We ran r2SCAN+rVV10 with independent particles and HSE06's gap on Y6PdBr10 [P-1] and found that its high-frequency dielectric constant ε∞ in the independent-particle approximation is 7.78, its difference in optical absorption threshold between polarizations is 0.15 eV, its theoretical maximum solar cell efficiency for a film 30 nm thick is 11.4 % and its α at λ = 589 nm is 9.17 per μm.
We ran PBE0 on cotunnite-type ZrO2 and found that its average volume per atom is 10.0 Å³ per atom. In the lab, ZrO2 (P21/c) shows a volume of 11.88 Å³/atom (diffraction).
We ran full matrix elements in PBEsol, on HSE06's bands on stibnite (Sb2S3) (carriers: electrons) and found that its electron mobility calculated with full electron–phonon matrix elements is 32 cm²/(V s).
We ran r2SCAN+rVV10 on NiTe [F-43m] and found that its theoretical band gap is 0.00 eV.
We ran DFT (r2SCAN) on YbInGa [P63mc] and found that its intrinsic resistivity at 300 K is 20.1 μΩ cm.
When Cd2SiO4 [I-42m] is calculated with a calculation of effective masses (r2SCAN on HSE06's structure, without spin-orbit coupling), the average effective mass of holes is 2.41 m_e, the electron DOS mass is 0.35 m_e, the minimum directional electron effective mass is 0.36 m_e, the electron effective mass in the heaviest direction is 0.36 m_e, the energy of the next band above the CBM at the same k-point, relative to the CBM is 5.00 eV and the m*_DOS,h is 3.92 m_e.
We ran DFT (PBEsol) on RbGaH4 [F-43m] and found that its theoretical minimum vertical gap between the valence and conduction bands is 4.76 eV.
When MgIr4 [I4/m] (wavelength: 633, thickness: 10) is calculated with DFT (PBEsol), the b* is -1, the C* is 1, the solar absorptance of a flat surface is 31 %, the visible light transmission (VLT) at 10 nm film thickness is 8 %, the bandwidth of hyperbolic dispersion is 0.00 eV and the polarised reflectance contrast ΔR at 633 nm is 3 points.
When KLi6I7 [Cmc21] is calculated with r2SCAN+rVV10, the mass per unit volume is 3.31 g/cm3, the energy above the convex hull of competing phases is 24 meV/atom and the cohesive energy is 2.88 eV per atom.
We ran r2SCAN+rVV10 on Cs3LaI4Br2 [P-4] (remark: without LO-TO splitting) and found that its highest phonon wavenumber at q = 0 (without LO–TO splitting) is 160 cm-1.
We ran r2SCAN, of the electrons alone, at long wavelengths on Be3AlN3 [R3m] and found that its refractive index (RI) is 2.086 and its birefringence is 0.059.
When Hg2AsP2Br [C2/c] is calculated with r2SCAN+rVV10, the theoretical band gap is 1.17 eV.
We ran hybrid DFT (HSE06) on KICl2 [P63/mmc] and found that its theoretical minimum vertical gap between the valence and conduction bands is 2.65 eV.
We ran DFT (PBEsol) on LaRu2Si2 [I4/mmm] and found that its resistivity of a square wire of width 8 nm at 300 K is 17.8 μΩ cm.
When RbICl2 [P21/c] is calculated with r2SCAN+rVV10, the net spin moment is 0.00 Bohr magnetons per atom.
When V3P [Pm-3n] is calculated with a learned potential, quasi-harmonic to first order, on a structure that the potential relaxed and DFT didn't, the αc (300 K, MLIP) is 7.6 ×10⁻⁶ K⁻¹.